DFT results

Calculations on a substitutional Sn dopant in face-centered cubic Co (1 in every 27 substituted) with DFT-r2SCAN yield a lattice parameter a of 3.551 Å, a doped-site bond distance d_avg, averaged over the 12 nearest neighbours of 2.592 Å and a relative change in mean atomic volume of 3.485 %.
Calculations on a neutral Tl vacancy defect (next to 2 In, 6 Tl and 4 Y) in Y₂Tl₅In (space group No. 139) (periodic cell with 32 atoms) with DFT-PBEsol yield an electronic DOS in a window of about ±0.4 eV centered on the Fermi energy of 0.542 states/eV per atom.
With DFT-PBE, we obtain for a neutral Si interstitial in Ta₂SiGe (space group No. 44) (periodic cell with 32 atoms) a maximum host-atom displacement of 0.992 Å.
With optB88-vdW, we obtain for Al incorporated on the Ge sublattice (site 2 of 3) in W₄Ge₃Si₅ (space group No. 38) (1 in every 6 substituted) (remark: doubtful: it includes the strain energy of another functional's geometry) an energy of substitution of -1.02 eV.
Calculations on Hf₂ZrTi₄N₇ (space group No. 107) with PET-OMat-S (machine-learned potential) yield a formation energy from the elements of -1.77 eV per atom.
Calculations on a neutral Ge vacancy defect (site 4 of 5) in Si₆CGe₅ (space group No. 156) (periodic cell with 36 atoms) with DFT-PBE yield an average outward relaxation of the first-neighbor shell around the defect of -0.661 Å and a maximum host-atom displacement of 2.469 Å.
With DFT-PBEsol, we obtain for Tl incorporated on the Cd sublattice in chalcopyrite CdGeP₂ (1 in every 8 substituted) an energy of substitution of 1.28 eV.
With DFT-PBEsol, we obtain for ε-CoSi(001) (thickness t = 8.8 Å) a work function φ of 4.58 eV. In the lab, CoSi (P213) shows a work function of 4.87 eV (polycrystal).
Calculations on Sn₂SiGe₅ (space group No. 8) with DFT-PBE yield a crystal density of 4.942 g/cm3, a mean NN distance of 2.510 Å, a lattice parameter a of 13.99 Å, a b lattice parameter of 4.206 Å, a lattice parameter c of 7.290 Å and a lattice angle β of the conventional cell of 99.99 deg.
With PBE+D3(BJ), we obtain for a 2D sheet of Sb₄Se₅S (space group No. 31) (2-layer-thick film) an electron affinity χ of 4.24 eV.
Calculations on alpha-Sr₂CrO₄(001) (space group No. 139) (thickness t = 18.8 Å) with DFT-PBE yield a work function φ of 2.17 eV.
Calculations on the (11-20) surface of HfSiC2 (space group P3m1) (6.7 Å film) with SevenNet-0 (machine-learned potential) yield a specific surface energy of 2.04 J/m^2.
With CHGNet 0.3.0 (machine-learned potential), we obtain for chalcopyrite CuInTe₂ a c44 of 2.84 GPa, a Poisson's ratio (Voigt–Reuss–Hill average) of 0.480, a speed of sound (longitudinal, polycrystalline) of 2.743 km s⁻¹, a shear sound speed (polycrystalline) of 0.538 km s⁻¹ and a Debye characteristic temperature from elastic data of 58.14 K. When it is measured, the Poisson's ratio is 0.313, the longitudinal speed of sound is 3.52 km/s (at room temperature, by ultrasonic pulse-echo, on a polycrystal), the transverse speed of sound is 1.853 km/s (polycrystal, 295 K, ultrasonic pulse-echo) and the Debye temperature is 195 K (chalcopyrite, calorimetric, 0 K value, low-temperature specific heat).
With DFT-PBE, we obtain for Hf5ZrN6 (space group P-62m) an electronic DOS in a window of about ±0.4 eV centered on the Fermi energy of 0.264 states/eV per atom, a Hill shear modulus of 158.1 GPa, an E_VRH of 393.6 GPa, a c11 of 508.9 GPa, a c12 of 142.5 GPa and a c13 of 118.3 GPa.
With DFT (LDA), we obtain for a neutral C vacancy defect in 2H-SiC (space group No. 186) (36-atom simulation cell, Si-rich chemical potentials) (remark: doubtful: it includes the strain energy of another functional's geometry) a defect formation enthalpy ΔHf of 4.18 eV.
With DFT-PBE, we obtain for Cs₄NaLiGa₂Cl₁₂ (space group No. 160) a formation energy from the elements of -1.85 eV per atom.